Simulation summary

Cu3O5B(100) surface (No. 14) was studied in RPBE (remark: on (100), next to Cu), where its barrier to splitting gaseous H2 in RPBE equals 0.50 eV and its transition-state energy for splitting H2 in RPBE equals 0.50 eV.

ZrNi2Rh (Cmcm) was studied in DFT (r2SCAN), where its bulk modulus equals 196 GPa.

Within G₀W₀@HSE06 with spin-orbit coupling, β-NaFeO2-type cadmium germanium nitride (start: HSE06) is found to have a theoretical band gap of 2.63 eV.

Within DFT (r2SCAN), the (113) surface of ZrPd6Tl (P4/mmm) is found to have a work function of 4.42 eV.

Within r²SCAN+rVV10, ZnBa2P2 (No. 72) is found to have a bulk modulus of 47 GPa.

Ti5Si2C3 MAX phase was studied in DFT (r2SCAN), where its elongation of the equilibrium shape equals 1.38, its flatness of the equilibrium shape equals 1, its share of the equilibrium shape on its main form of face equals 44.9 %, its mean surface energy of the equilibrium shape equals 2.24 J/m², its formation energy of a 5 nm particle equals -0.673 eV per atom and its sphericity of the equilibrium shape equals 0.91.

Nb4Bi5AgO18 (No. 8) was studied in hybrid DFT (HSE06), where its volume equals 13.8 Å³/atom.

Within G₀W₀@r²SCAN, AlY3Se6 (No. 36) is found to have a theoretical excess of the least direct gap over the band gap by G0W0, before the exciton of 0.00 eV.

Within DFT (r2SCAN), Mn9Fe4Ga11 (Cmmm) is found to have a formation energy of -0.12 eV/atom.

Within the study of a defect (r²SCAN+rVV10, against HSE06's band edges), interstitial N in ordered Sb2Se0.75S2.25 (No. 2) is found to have a defect's formation energy in mid-gap, under the growth that favours it of 2.53 eV and an interstitial's formation energy in mid-gap, from its element of 1.50 eV.

Within hybrid DFT (HSE06), K3GeTe3 (No. 15) is found to have a theoretical band gap of 1.94 eV.

rhombohedral LaOF (R-3m) was studied in r²SCAN+rVV10, where its shear modulus equals 55 GPa and its Young's modulus equals 143 GPa.

The (001) surface of BaMg2O3 (Immm) was studied in DFT (r2SCAN), where its surface energy equals 0.93 J/m2.

Zn2MnBa2As2O2(105) surface (No. 139) was studied in DFT (r2SCAN) (remark: on (105), N next to Ba and Mn, H to O), where its energy of NH3's fragments side by side in r2SCAN equals -1.12 eV.

Within DFT (r2SCAN), Nb5In2 (I4/mmm) is found to have a density of 8.64 g/cm³, an energy above competing phases of 21 meV/atom, a cohesive energy of 5.35 eV/atom and a states at Fermi level of 0.56 per eV per atom.

Within DFT (r2SCAN), Nb4N5(100) surface (No. 87) is found to have a work function of 3.74 eV.

V4Ti2O9 (No. 165) was studied in r²SCAN+U, where its bulk modulus equals 209 GPa.

U3Sr4BaO14 (No. 64) was studied in hybrid DFT (HSE06), where its theoretical band gap equals 4.06 eV.

Within RPBE, the (111) surface of L12 Fe3Ga (Pm-3m) is found to have an adsorption energy of H by RPBE of -0.87 eV, an adsorption energy of OH by RPBE of -0.48 eV and an adsorption energy of H less that of OH by RPBE of -0.39 eV.

Ca3Na2Si3O10 (No. 15) was studied in DFT (r2SCAN), where its volume equals 13.1 Å³/atom. As measured, Ca3Na2Si3O10 (C2/c) has a volume of 13.76 Å³/atom (diffraction).

Within the study of doping limits (r²SCAN, against HSE06's band edges), Al5Sb3Te3 (Pmm2) is found to have a n-type doping limit below the conduction-band bottom of 0.12 eV and a p-type doping limit above the valence-band top of -0.03 eV.

Within r²SCAN+rVV10, Al8In3FeSb12 (No. 1) is found to have a formation energy of -0.15 eV/atom.

Sn4PtRh2 (No. 12) was studied in DFT (r2SCAN), where its density equals 10.35 g/cm³, its energy above competing phases equals 43 meV/atom, its cohesive energy equals 4.68 eV/atom and its states at Fermi level equals 0.45 per eV per atom.

Cu5Pd4Ge (No. 83) was studied in DFT (r2SCAN), where its density equals 10.30 g/cm³, its energy above competing phases equals 37 meV/atom, its cohesive energy equals 4.17 eV/atom and its states at Fermi level equals 0.28 per eV per atom.